Simulation summary

r2SCAN run on Hf2NbAl (space group Cmcm), (001) surface finished: specific surface energy = 2.07 J m⁻²
PBEsol run on Ni2Fe5 (space group C2/m) finished: bulk modulus = 204 GPa
r2SCAN run on Pd3SrP2 (space group C2/m), (31-2) face finished: specific surface energy = 0.94 J m⁻²
r²SCAN0 run on NaRaP3O9·3H2O (space group P-1) finished: calculated E_g^dir = 8.34 eV, density ρ = 3.22 g/cc, E_hull (compound itself excluded from the hull) = 37 meV/atom
AFQMC on the volume (with the RPA's size correction) run on cubic BAs (space group F-43m) finished: B_AFQMC = 147.4 GPa, volume from auxiliary-field quantum Monte Carlo = 13.64 Å³ per atom, volume correction ΔV/V from AFQMC = -0.3 %; vs measured: bulk modulus = 142 GPa (cubic, single crystal), volume = 13.63 Å³/atom (diffraction)
r2SCAN run on half-Heusler PbPtZr, (331) face (remark: may be polar) finished: specific surface energy = 1.69 J m⁻²
r²SCAN+rVV10 run on LiCaP3O9 (space group P-1) finished: atomic volume = 11.6 Å³ per atom; vs measured: volume = 11.76 Å³/atom (296 K, diffraction)
r2SCAN run on Hf4BN2 (space group Imma) finished: ΔH_f = -1.34 eV per atom